Simulation summary

## hexagonal diamond Si [P63/mmc], (0001) surface, 9.5 Å film, hydrogen-capped
HSE06@PBE results
electron affinity (EA): 3.45 eV

## Th2Al [I4/mcm], (101) surface, slab thickness = 9.0 Å
PBEsol results
electron work function: 3.35 eV

## Co2Ni [P-3m1]
MEAM (force field) results
stiffness matrix element C44: 79.21 GPa
ν (Hill average): 0.313
longitudinal wave velocity of the polycrystalline aggregate: 6.053 km s⁻¹
aggregate shear-wave velocity VS: 3.157 km s⁻¹
Debye temperature from elastic wave velocities: 472.8 K

## Cd2PI [R3m], (11-20) surface, slab thickness = 8.7 Å
HSE06@PBE results
computed Eg^dir: 2.148 eV

## FeSe [P4/nmm], ultrathin sheet, thickness of 2 layers
LDA results
remark: doubtful
electron work function: 4.19 eV
observed: FeSe (P4/nmm): work function 5.05 eV (on the (001) face, by laser photoemission, on a cleaved crystal)

## anti-PbCl2-type Rb2S, (010) surface, slab thickness = 10.1 Å
PBEsol results
valence band maximum below the vacuum level: 2.92 eV

## In2GaAlO6 [P-6m2], neutral Ga antisite on the In site, vs. pure elements, 30 atoms/cell
MACE-MPA-0 (machine-learned potential) results
ΔEf: -0.35 eV

## YB12 [Fm-3m], (001) surface, slab thickness = 7.5 Å
LDA results
electron work function: 5.42 eV
observed: YB12 (Fm-3m): work function 4.59 eV (298 K)

## ordered Ga0.5Al0.5P [Pmc21], (010) surface, slab thickness = 20.0 Å
HSE06@PBE results
electron affinity (EA): 3.51 eV

## TaMoTe4 [P-6m2], Sb substituting for Mo, substitution level 1/4
rev-vdW-DF2 results
remark: doubtful
density of states N(E) averaged over approximately EF ± 0.4 eV: 0.636 states/eV per atom

## YAlO3 [R-3c]
r2SCAN results
a-axis lattice constant: 5.259 angstrom
c: 12.64 angstrom
theoretical density: 5.395 g cm⁻³
average nearest-neighbour interatomic distance: 1.959 angstrom
separation of the closest pair of atoms: 1.887 angstrom
observed: YAlO3 (orthorhombic perovskite, Pnma): density 5.35 g/cm³

## BiClF2 [P4/mmm]
PBEsol results
remark: doubtful: the cell and its end members may not have kept one structure
mixing energy relative to BiF3 and BiCl3 in the Pm-3m structure: 1.891 meV per atom

## CoPd2Ni [Pmm2], (110) surface, slab thickness = 8.5 Å
PBEsol results
density of states N(E) averaged over approximately EF ± 0.2 eV: 1.190 states/eV per atom
spin polarisation of the electronic states near the Fermi level: -71.97 %
maximum local spin moment: 2.029 μB

## MnP-type PtSi, (010) surface, slab thickness = 9.1 Å
AM05 results
electron work function: 4.94 eV
observed: PtSi (Pnma): work function 5.4 eV (300 K)

## β-SbO2
r2SCAN results
enthalpy of formation: -1.57 eV/atom
observed: Sb2O4 (cervantite, Pna21): formation enthalpy -907.5 kJ/mol (298.15 K)

## ordered Sn0.5Si0.5C [P-4m2]
LDA results
V/N: 12.5 A^3/atom

## Ca3GeO [Imma], neutral O monovacancy, vs. pure elements, 30 atoms/cell
r2SCAN results
ΔEf: 7.30 eV

## W2MoSi6 [C222], (001) surface, slab thickness = 19.7 Å
PET-MAD-S 1.6 (machine-learned potential) results
γ_surf: 1.87 J m⁻²

## Hf2Ti2NbC5 [Imm2]
r2SCAN results
enthalpy of formation: -1.00 eV/atom

## Hf4PtCd [C2/m], (100) surface, slab thickness = 17.3 Å
r2SCAN results
remark: doubtful: it includes the strain energy of another functional's geometry
γ_surf: 2.70 J m⁻²

## eta-AuSn4 [Ccce]
MACE-MPA-0 (machine-learned potential) results
V/N: 26.2 A^3/atom
observed: AuSn4 (Aea2): volume 24.84 Å³/atom (diffraction)

## BaSrRh4Ge4 [C2/m], neutral Ge vacancy (site 2 of 2), 30-atom cell
PBEsol results
mean outward displacement of first-shell atoms from the defect site: 0.020 angstrom
maximum change in position of a host atom: 0.158 angstrom

## MoTe2, Bi substituting for Te in a sheet, 1 in 24
PBEsol results
electron work function: 4.77 eV

## In2GaP2As [P3m1]
PBE results
a-axis lattice constant: 4.167 angstrom
c: 10.19 angstrom